DFT results

Within GGA-PBEsol, Ga$_2$BN$_3$ in Imm2 (external pressure of 2.5 GPa) is found to have a m$_e$* of 0.30 m_e.
Within r2SCAN+D3(BJ), CSe$_2$ in P4$_2$/mnm (external pressure of 1.5 GPa) is found to have a computed band gap of 1.93 eV.
Within GGA-PBEsol, Cd2Sn2SiO8 in C2/m is found to have a computed band gap of 1.02 eV.
GaSb$_3$P$_3$As in Pm was studied in HSE06, where its computed band gap equals 0.00 eV.
C$_6$H$_{11}$NS$_5$ in P1 was studied in r2SCAN+rVV10, where its computed band gap equals 2.24 eV.
wurtzite GaAs in P63mc (-3% biaxial strain in the (11-20) plane) was studied in PET-OMAD-S (machine-learned potential), where its ΔE vs. the undeformed cell equals 16.67 meV per atom and its mean in-plane stress (negative in compression) equals -3.948 GPa.
Within r²SCAN, VNb$_8$ in I4/mmm is found to have a cell volume per atom of 17.5 Å3/atom.
Within r²SCAN, B$_3$Al$_3$As$_2$Sb$_4$ in P3m1 is found to have a ΔH$_f$ of 0.28 eV per atom.
Within r²SCAN, Li$_2$MgGeS$_4$ in I-42m (in the MgLi$_2$SnS$_4$ lattice) is found to have a compression modulus of 33 GPa.
perovskite VSrO$_3$ ([110] axis strained uniaxially by +0.5%) was studied in GGA-PBEsol, where its cell volume per atom equals 11.1 Å3/atom. Experimentally, unstrained VSrO3 (Pm-3m) has a volume of 11.32 Å³/atom (diffraction).
Within PET-MAD-S 1.6+D3(BJ) (machine-learned potential), In$_3$Ru in P4$_2$/mnm (biaxially strained by -1.5% in the (110) plane) is found to have a cell volume per atom of 21.5 Å3/atom.
Within PET-OMat-S (machine-learned potential), Ni$_3$W in P6$_3$/mmc (under biaxial strain of +3.6% in the (11-20) plane, other dimensions fixed) is found to have a ΔE vs. the undeformed cell of 47.11 meV per atom and a mean in-plane stress (negative in compression) of 16.20 GPa.
Within GGA-PBEsol, B$_7$N$_2$P$_2$As$_3$ in Cm (remark: without LO-TO splitting) is found to have a maximum zone-center phonon frequency (no LO-TO splitting) of 909 cm-1.
Ru$_4$Zr$_2$HfGe$_2$Si$_2$ in Immm was studied in r2SCAN-L (remark: doubtful: it includes the strain energy of another functional's geometry), where its ΔH$_f$ equals -0.68 eV per atom.
CoFe$_2$Pd$_3$ in Cm was studied in MACE-MPA-0 (machine-learned potential) (remark: without LO-TO splitting), where its maximum zone-center phonon frequency (no LO-TO splitting) equals 231 cm-1.
Bi$_2$Te$_3$ in Fdd2 (biaxially strained by -1% in the (100) plane) was studied in GFN1-xTB (tight binding) (remark: doubtful: it relaxed to a cell whose proportions differ from the given one's by over 8%), where its ΔE vs. the undeformed cell equals 0.892 meV per atom and its mean in-plane stress (negative in compression) equals -0.504 GPa.